DFT results

LaO2 [Fm-3m, No. 225] by optB88-vdW → volume 16.0 A^3/atom
4H-ZnS [P63mc], -2% uniaxial strain along [11-20] by Stillinger-Weber (force field) → volume 19.7 A^3/atom; vs lab value: unstrained ZnS (4-layer polytype, P63mc): volume 19.81 Å³/atom (diffraction)
MoCs2O2S2 [C2/c, No. 15], -3.6% biaxial strain in the (001) plane by r²SCAN+D3(BJ) → volume 26.7 A^3/atom
Ba2AsTaO6 [Fm-3m] by hybrid DFT (HSE06) → volume 14.1 A^3/atom
Al6InP6As [R3m, No. 160] by DFT (LDA) → volume 21.0 A^3/atom
In4GaP2Sb3 [R3m], +2.4% biaxial strain in the (0001) plane by PBE0-1/3 → volume 30.5 A^3/atom
GaS [R-3m, No. 166], -1.5% uniaxial strain along [0001] by PET-OMat-S+D3(BJ) (machine-learned potential) → volume 21.2 A^3/atom; vs lab value: unstrained GaS (P63/mmc): volume 21.57 Å³/atom (diffraction)
C49 TiSi2 [Cmcm], +1.5% uniaxial strain along [001] by PET-OMat-S (machine-learned potential) → volume 14.5 A^3/atom; vs lab value: unstrained TiSi2 (Fddd): volume 14.14 Å³/atom (diffraction)
ordered Sc0.5Ga0.5N [R-3m, No. 166], +0.8% uniaxial strain along [11-20] by MACE-MPA-0 (machine-learned potential) → volume 10.6 A^3/atom
Zr2Ti2N [P4/mmm, No. 123] by DFT (r2SCAN) → volume 16.4 A^3/atom
TiMg6O8 [Fm-3m, No. 225] by PBEsol+U → volume 10.2 A^3/atom
BiScO4 [C2/c, No. 15] by DFT (r2SCAN) → volume 12.0 A^3/atom